DFT results

TaRuPt [I4mm] was studied in r²SCAN, where its shear modulus equals 68 GPa and its Young's modulus E equals 186 GPa.

Within r2SCAN with independent particles and HSE06's gap, at 589 nm, K2HfS3 [C2/m] (gap: HSE06, wavelength: 589, thickness: 500) is found to have a sub-direct-gap refractive index n(589 nm) of 2.35 and a Δn at 589 nm (for hν < direct Eg) of 0.108.

Within r2SCAN+rVV10 with independent particles and HSE06's gap, LiAlS2 [I-42d] (gap: HSE06, wavelength: 589, thickness: 500) is found to have an IPA optical dielectric constant of 4.14.

BiAlTe3 [R3m] was studied in r2SCAN+rVV10, where its V/N equals 34.1 A^3/atom.

Within r2SCAN+rVV10, rubidium tetrathiotungstate [Ama2] is found to have a V/N of 32.2 A^3/atom. When Rb2WS4 (Pnma) is measured, the volume is 29.87 Å³/atom (diffraction).

Within r²SCAN, NbIr3 [Pm-3m] is found to have a net magnetic moment μ of 0.00 μB per atom.

Within r²SCAN, NaNbN2 [R-3m] is found to have an energy liberated on incorporation of O2 of 6.72 eV per molecule and a gravimetric O2 uptake in the first step of 14.8 %.

GdTiNbN4 [Cmc21] was studied in r²SCAN, where its volumetric mass density equals 7.26 g/cc, its energy relative to competing phases equals -49 meV atom⁻¹, its cohesive energy equals 6.42 eV atom⁻¹ and its density of states at the Fermi level equals 0.03 per eV per atom.

Within r²SCAN, RbAg3S2 [P-3m1] is found to have a V/N of 29.0 A^3/atom. Experimentally, RbAg3S2 (C2/m) has a volume of 23.08 Å³/atom (diffraction).

BaSc2ZrS6 [P312] was studied in r2SCAN+rVV10, where its V/N equals 26.8 A^3/atom.

Rb2LiLaBr6 [Fm-3m] was studied in r²SCAN, where its ε_elec from r2SCAN equals 3.02.

Within PBE, palladium(II) fluoride [Fd-3m] is found to have a formation energy of -1.01 eV atom⁻¹. Experimentally, PdF2 (P42/mnm) has a formation enthalpy of -495 kJ/mol (at 298 K, by solution calorimetry).

Within r²SCAN, Ba2PdTeO6 [Fm-3m] is found to have a volumetric mass density of 7.07 g/cc, an energy relative to competing phases of 42 meV atom⁻¹ and a cohesive energy of 4.66 eV atom⁻¹.

Within r²SCAN, ZnMn2O3 [P-4m2] is found to have a V/N of 12.4 A^3/atom.

Within r²SCAN, VMo3 [R-3m] (no spin) is found to have a formation energy of -0.10 eV atom⁻¹.

ZnMn2(BO3)2 [P21212] was studied in r²SCAN, where its energy gain of the most stable altermagnetic configuration over the lowest non-altermagnetic one equals 0.7 meV per magnetic atom, its average altermagnetic spin splitting equals 0.058 eV and its max. AM spin splitting equals 0.29 eV.

Within r²SCAN, spinel CdIn2Se4 [Fd-3m] is found to have a V/N of 26.7 A^3/atom.

Within r2SCAN+U, Cs2MnVF6 [Fm-3m] is found to have a volumetric mass density of 5.06 g/cc and an energy relative to competing phases of 1 meV atom⁻¹.

Within r²SCAN, TlTaO3 [Pm-3m] is found to have a V/N of 13.2 A^3/atom.

Within HSE06, NaGa(CO3)2 [R-3] is found to have a computed minimum direct energy gap of 6.78 eV.

Ge2SiO6 [I-42d] was studied in PBE, where its formation energy equals -1.98 eV atom⁻¹.

Ba2PCl [Pnma] was studied in r2SCAN+rVV10, where its V/N equals 34.1 A^3/atom. In experiments on Ba2PCl (R-3m), the volume is 35.15 Å³/atom (diffraction).

Within r²SCAN, Cr3OsO8 [C2/m] is found to have a volumetric mass density of 6.61 g/cc, a cohesive energy of 5.39 eV atom⁻¹ and a density of states at the Fermi level of 0.117 per eV per atom.

Within r²SCAN, TiMn3P2 [P21/m] is found to have a computed Eg of 0.00 eV.